Computed values

Crystal	Space group	System	Functional	Remark	Result	experiment
KCaZrNbO<sub>6</sub>	F-43m, no. 216	-	PBE0@PBE	-	calculated energy band gap 5.01 eV	-
ordered W<sub>0.25</sub>Mo<sub>0.75</sub>Se<sub>2</sub>	P-6m2, no. 187	under biaxial strain of +1.5% in the (0001) plane	GFN1-xTB (tight binding)	doubtful: it relaxed to a cell whose proportions differ from the given one's by over 8%	average volume per atom 20.3 Å³ per atom	-
ordered In<sub>0.25</sub>Al<sub>0.75</sub>Sb<sub>0.25</sub>As<sub>0.75</sub>	Cm, no. 8	-	GW (G0W0@PBE)	-	calculated minimum direct energy gap 1.506 eV	-
La<sub>2</sub>FeNiGa<sub>4</sub>	Amm2, no. 38	under biaxial strain of +3.6% in the (001) plane	GGA-PBE	-	lattice parameter along the a axis 4.432 Å; b-axis length 4.435 Å; lattice parameter c 17.37 Å; density 6.529 g cm⁻³; average nearest-neighbor distance 2.662 Å; shortest Ga–X distance (X in the first shell) 2.403 Å	-
CsKH2F4	I422	+1.6% biaxial strain in the (001) plane	GGA-PBEsol	-	perpendicular strain ε<sub>⊥</sub> along the (001) normal -1.108 %	-
ZrGeSi<sub>4</sub>N<sub>8</sub>	R3m, no. 160	-	GGA-PBE	-	density 4.738 g cm⁻³; average nearest-neighbor distance 1.871 Å; lattice parameter along the a axis 5.736 Å; lattice parameter c 14.33 Å; mean distance between the zirconium site and the 6 closest atoms 2.114 Å	-
SiC (silicon carbide)	P6<sub>3</sub>/mmc, no. 194	-1% [11-20] uniaxial strain	CHGNet 0.3.0 (machine-learned potential)	-	elastic strain energy 1.133 meV/atom; longitudinal stress in uniaxial tension (+) or compression (−) -4.743 GPa	-
rutile (titanium dioxide)	-	-	GGA-PBEsol	doubtful	lowest zone-centre optic mode frequency (negative when imaginary) 66.54 cm⁻¹	-
AuPdIn	P6<sub>3</sub>/mmc, no. 194	in the AuCuIn lattice	LDA	-	calculated energy band gap 0.00 eV	-
L12 Fe<sub>3</sub>Pt	-	-	LDA	doubtful: the run may have ended in a false, metastable or unconverged electronic or spin state	incompressibility 34 GPa	-
ZrSiC2	P3m1	-	GGA-PBE	doubtful	hole effective mass m<sub>h</sub>* harmonically averaged over directions 1.196 mₑ	-
TiGeO<sub>4</sub>	Pmmm, no. 47	-	HSE	-	calculated minimum direct energy gap 2.968 eV	-
La<sub>3</sub>YO<sub>6</sub>	P3m1, no. 156	-	GGA-PBE	-	average volume per atom 16.0 Å³ per atom	-
ordered AlSe<sub>0.5</sub>S<sub>0.5</sub>	P-6m2, no. 187	-	LDA	-	calculated minimum direct energy gap 2.210 eV	-
HfVS<sub>4</sub>	Pc, no. 7	-	GGA-PBEsol	-	maximum spin magnetic moment on a single atom 1.085 μ_B	-
Ge<sub>3</sub>C	P-4m2, no. 115	-1% [100] uniaxial strain	GGA-PBE	-	average volume per atom 17.5 Å³ per atom	-
FeTe (iron telluride)	Fm-3m, no. 225	-	HSE	not the ground state	net spin moment 1.83 μB per atom	-
MoCrGe<sub>2</sub>S<sub>2</sub>	P2/m, no. 10	(001) plane strained biaxially by +3%, remaining dimensions unchanged	GGA-PBEsol	-	net spin moment 0.00 μB per atom	-
ZrNbN2	P-6m2	-	PET-OMat-S (machine-learned potential)	-	lowest zone-centre optic mode frequency (negative when imaginary) 160.2 cm⁻¹	-
Ga<sub>6</sub>AlP<sub>3</sub>As<sub>4</sub>	R3m, no. 160	-	GGA-PBE	doubtful: it includes the strain energy of another functional's geometry	E<sub>f</sub> -0.38 eV/atom	-
GaB<sub>3</sub>N<sub>2</sub>As<sub>2</sub>	Pmm2, no. 25	-	HSE03	-	calculated minimum direct energy gap 1.716 eV	-
SbBP<sub>2</sub>	P-3m1, no. 164	-	PBE+D3(BJ)	-	DOS near E<sub>F</sub> (about ±0.2 eV) 0.279 states/eV per atom	-
Te3MoO12	P4/m	-	GGA-PBE	-	E<sub>f</sub> -0.96 eV/atom	-
ordered Hg<sub>0.5</sub>Zn<sub>0.5</sub>S<sub>0.5</sub>Te<sub>0.5</sub>	R3m, no. 160	at 4 GPa	Stillinger-Weber (force field)	without LO-TO splitting	highest Γ-point phonon frequency 418 cm⁻¹	-
ordered Si<sub>2.5</sub>Ge<sub>0.5</sub>P<sub>4</sub>	Pm, no. 6	under biaxial strain of +1.5% in the (010) plane	PBE+D3	-	DOS near E<sub>F</sub> (about ±0.4 eV) 0.150 states/eV per atom	-
Fe<sub>3</sub>TlTe<sub>3</sub>	P6<sub>3</sub>/m, no. 176	+1.6% [0001] uniaxial strain	LDA	-	net spin moment 0.87 μB per atom	-
PdNi<sub>4</sub>Si<sub>10</sub>	Immm, no. 71	-	PET-OMat-S (machine-learned potential)	-	Voigt–Reuss–Hill shear modulus 32.51 GPa; VRH Young's modulus 90.71 GPa; ν (Hill average) 0.395; aggregate compressional wave velocity V<sub>P</sub> 6.151 km s⁻¹; transverse sound velocity v<sub>t</sub> of the polycrystalline aggregate 2.562 km s⁻¹; θ<sub>D</sub> from elastic constants 358.9 K	-
YNbO<sub>4</sub> (yttrium niobate)	P-4m2, no. 115	-	GGA-PBE	doubtful: it includes the strain energy of another functional's geometry	E<sub>f</sub> -2.94 eV/atom	-
ordered W<sub>0.5</sub>Mo<sub>0.5</sub>S<sub>2</sub>	-	two-dimensional crystal	HSE06@PBE	-	calculated minimum direct energy gap 2.281 eV	-
AgSbO<sub>2</sub>	P4mm, no. 99	-	SevenNet-l3i5+D3(BJ) (machine-learned potential)	-	E<sub>f</sub> -0.72 eV/atom	-
ordered Cd<sub>0.5</sub>Zn<sub>0.5</sub>Se	P3m1, no. 156	-	PBE0@PBE	-	calculated energy band gap 2.34 eV	Cd0.5Zn0.5Se (alloy, F-43m): band gap 2.1 eV (experimental value quoted from Adachi's 2009 compilation)
In<sub>2</sub>Al<sub>4</sub>N<sub>5</sub>Sb	P3m1, no. 156	at 3 GPa	GGA-PBE	-	DOS near E<sub>F</sub> (about ±0.4 eV) 0.111 states/eV per atom	-